Computed values

Compound, Symmetry, System, Method, Remark, Cell volume per atom [Å³/atom], measured
RbBr2Cl, P4/mmm, -, PBE, -, 44.8, -
Ti2GeSi3, C2, (001) in-plane biaxial strain of -4.5%, PBEsol, -, 13.2, -
SrZrO3, Pnma, +1.5% uniaxial strain along [010], PBEsol, -, 13.8, unstrained SrZrO3 (Pnma): volume = 13.79 Å³/atom (diffraction)
La3ScGe3, P-6m2, external pressure of 1.5 GPa, LDA, -, 26.2, -
gamma-Cu5Zn8, -, (001) in-plane biaxial strain of +0.5%, PBE, -, 13.6, unstrained Cu5Zn8 (I-43m): volume = 13.46 Å³/atom (diffraction)
CdSnP2, P3m1, -, PBE, -, 26.6, -
CdZnTe2, R3m, (0001) in-plane biaxial strain of -1%, LDA, -, 30.0, -
LaIBr, P-3m1, "P-3m1 ordered phase, 10% dissimilar pairs", PBE+D3(BJ), -, 35.8, -
GaAl2Sb3, Imm2, -, PBEsol, -, 29.1, -
Fe3Co2Ni, Cmmm, -0.5% uniaxial strain along [010], PBE, -, 11.5, -
W2C, Pbcn, -1.6% uniaxial strain along [001], PET-OMat-S (machine-learned potential), -, 12.6, -
zinc blende mercury selenide, -, (111) in-plane biaxial strain of +1.2%, PBEsol, -, 29.4, unstrained HgSe (F-43m): volume = 28.07 Å³/atom (diffraction)
LaFeSi, P4/nmm, -, PBEsol, -, 19.2, -
WMoN2, P-3m1, (0001) in-plane biaxial strain of +2.4%, PET-OMat-S (machine-learned potential), -, 10.5, -
SiO2 (silica), I4/mmm, -, PBEsol, -, 17.6, SiO2 (P3121): volume = 12.56 Å³/atom (diffraction)
CsScCl4, P42/nmc, +1% biaxial strain in the (001) plane, PET-MAD-S 1.6 (machine-learned potential), -, 39.1, -
MnB4, Immm, spins alternating (110) planes, PBEsol, -, 7.2, MnB4 (C2/m): volume = 7.33 Å³/atom (diffraction)
B2 TaRu, Pm-3m, -, WC, -, 15.6, volume = 16.19 Å³/atom (diffraction)
Y2Al2BN5, R3m, -, PBE, -, 12.7, -
ZrSiC2, P6_3mc, -, MACE-MPA-0 (machine-learned potential), -, 13.5, -
Hg2STe, P-4m2, -, r2SCAN+rVV10, -, 30.2, -
Au, Fm-3m, at 12 GPa, EAM (force field), -, 16.7, Au (Fm-3m) at ambient pressure: volume = 16.96 Å³/atom (diffraction)
La2Sc2PbSi, I4mm, -, PBEsol, -, 26.7, -
VMoN2, R-3m, -, PBE, doubtful, 9.5, -
Mo3InTe3, P63/m, +1.5% biaxial strain in the (0001) plane, r²SCAN, -, 27.0, -
GeHf2O6, C222, -, MACE-MPA-0+D3(BJ) (machine-learned potential), -, 21.9, -
Au2WS4, C2/m, -, rev-vdW-DF2, -, 23.8, -
LiPtCd2, Fm-3m, -, PBEsol, -, 16.7, -
HgS, P63mc, +2.25% biaxial strain in the (0001) plane, WC, -, 26.6, unstrained HgS (F-43m): volume = 25.05 Å³/atom (diffraction)
MoReS4, C2/m, +1% uniaxial deformation along [001], PBE+D3(BJ), -, 17.1, -
MnS, Cmc21, -2.25% uniaxial strain along [100], MACE-MPA-0 (machine-learned potential), -, 22.8, unstrained MnS (F-43m): volume = 21.95 Å³/atom (diffraction)
PNbS4, I-4, (001) in-plane biaxial strain of -2%, PBEsol, -, 24.1, -